| formula | symmetry | case | theory | remark | result | experiment |
|---|---|---|---|---|---|---|
| L1₂-ordered Pt₃Ag | - | +1% strain along the [110] axis, no transverse cell relaxation | EAM (force field) | - | energy difference ΔE with respect to the unstrained lattice 1.605 meV/atom; uniaxial stress (tension positive) 3.325 GPa | - |
| YCo₃B₂ | P6/mmm | - | SevenNet-l3i5 (machine-learned potential) | - | V/N 10.9 Å^3/atom | volume = 11.01 Å³/atom (diffraction) |
| CoNiCuAl2 | P3m1 | at 6 GPa | PBEsol | - | electronic DOS in a window of about ±0.2 eV centered on the Fermi energy 0.549 states/eV per atom | - |
| AuGa₃As₂Se₂ | P4̄m2 | - | rev-vdW-DF2 | without LO-TO splitting | highest phonon wavenumber at q = 0 (without LO–TO splitting) 275 1/cm | - |
| Co₂Rh₅Pt | I4/mmm | - | LDA | - | electronic DOS in a window of about ±0.2 eV centered on the Fermi energy 1.441 states/eV per atom; spin polarisation near the Fermi level -3.88 %; largest atomic spin magnetic moment 1.739 μB | - |
| K₂CdZnF₆ | Fm3̄m | lattice parameters set to Rb₂CdZnF₆ values | PBEsol | - | calculated lowest direct bandgap 3.111 eV | - |
| CrRu3 | Pm-3m | on the lattice of CrCo3 | MS-PBEl | - | magnetization M 0.00 μ_B/atom | - |
| CrNi₃ | P6₃/mmc | - | MACE-MPA-0 (machine-learned potential) | not the ground state | second-order elastic constant C44 79.73 GPa; Hill-averaged Poisson ratio 0.279; speed of sound (longitudinal, polycrystalline) 6.210 km/s; polycrystalline transverse sound velocity 3.440 km/s; Debye temperature from elastic constants 510.4 K | - |
| WTa₅Ti₂ | P4̄m2 | - | EAM (force field) | - | bulk modulus 166 GPa | - |
| In₂SnS | Pmn2₁ | lattice parameters set to In₂SnSe values | PBEsol | - | electronic DOS in a window of about ±0.2 eV centered on the Fermi energy 0.142 states/eV per atom | - |
| PdZnC4N4 | P42/mcm | at 3 GPa | PBEsol | - | electron effective mass m* 1.49 m_0 | - |
| HfSiO4 | Cmmm | - | GW (G₀W₀@PBEsol) | - | calculated lowest direct bandgap 3.854 eV | - |
| 2H β-GaSe | - | uniaxially strained by -1% along [0001] | r2SCAN+D3(BJ) | - | median energy of optical transitions 5.109 eV; energy difference ΔE with respect to the unstrained lattice 0.480 meV/atom; uniaxial stress (tension positive) -0.484 GPa | - |
| MnGa₄ | Im3̄m | - | HISS | not the ground state | calculated bandgap energy 0.00 eV | band gap = 0 eV (a metal, no gap) |
| C₂₆H₂₆Br₂N₂S₃ | P1̄ | - | MS0 | - | calculated bandgap energy 1.12 eV | - |
| Ru7Rh | P-6m2 | - | WC | - | V/N 13.5 Å^3/atom | - |
| Sc₃IrGaAl₂SnGe | Ima2 | - | PBEsol | - | electronic DOS in a window of about ±0.4 eV centered on the Fermi energy 0.336 states/eV per atom | - |
| Ca₂LaNbO₆ | C2/m | - | MACE-MPA-0 (machine-learned potential) | - | E_f -3.14 eV atom⁻¹ | - |
| CrPd2Au6 | C2/m | - | MACE-MPA-0 (machine-learned potential) | - | E_f -0.04 eV atom⁻¹ | - |
| ε-Ag₃Sn | - | -1% (100) biaxial strain | HSE06 | - | calculated bandgap energy 0.00 eV | unstrained Ag3Sn (Pmmn): band gap = 0 eV (a metal, no gap) |
| Mg₂ZrTiPt₄Bi₄ | I4̄ | - | SevenNet-l3i5 (machine-learned potential) | - | polycrystalline shear modulus in the Voigt-Reuss-Hill approximation 20.76 GPa; Young's modulus (Voigt–Reuss–Hill average) 58.06 GPa; second-order elastic constant C11 123.1 GPa; second-order elastic constant C12 79.63 GPa; second-order elastic constant C13 82.30 GPa; second-order elastic constant C33 122.3 GPa | - |
| beta-berlinite (AlPO₄) | - | +1% (0001) biaxial strain | r2SCAN | - | energy difference ΔE with respect to the unstrained lattice 0.918 meV/atom; mean biaxial stress (tension positive) 1.201 GPa | - |
| Ca₂PdAu₃Cd₂ | P3m1 | - | r2SCAN | - | bulk modulus 76 GPa | - |
| SrMgZnSb₂ | Cmc2₁ | - | r2SCAN | - | V/N 27.5 Å^3/atom | - |
| FrLi3S2 | P-3m1 | - | PBEsol | - | bulk modulus 8 GPa | - |
| Mg₄Ta₂O₉ | P321 | - | HSE06 | - | calculated bandgap energy 2.49 eV | - |
| Pt3CuZn4 | Cmcm | - | r2SCAN | doubtful | ρ 13.60 g/cc | - |
| MgYAg₂ | P6₃/mmc | - | MACE-MPA-0 (machine-learned potential) | - | lowest optical phonon frequency at Γ (imaginary shown as negative) 67.09 1/cm | - |
| Na2H11PO8 | Pmn21 | -1.5% uniaxial strain along [100] | r2SCAN+D3(BJ) | - | V/N 9.2 Å^3/atom | unstrained Na2H11PO8 (Pmn21): volume = 9.40 Å³/atom (diffraction) |
| CuIn₂Bi | R3m | at 1.5 GPa | PBEsol | - | electronic DOS in a window of about ±0.2 eV centered on the Fermi energy 0.429 states/eV per atom; average v_F 9.335 10⁵ m/s | - |
| SrPdFeBi₂ | F222 | - | PBEsol+DMFT | - | maximum PM-phase persistent d-shell moment 2.369 μB; maximum equal-time d-shell moment 2.588 μB | - |
| PdGeS | Pca21 | +1.5% biaxial strain in the (010) plane, other dimensions held | r2SCAN | - | calculated lowest direct bandgap 0.563 eV | - |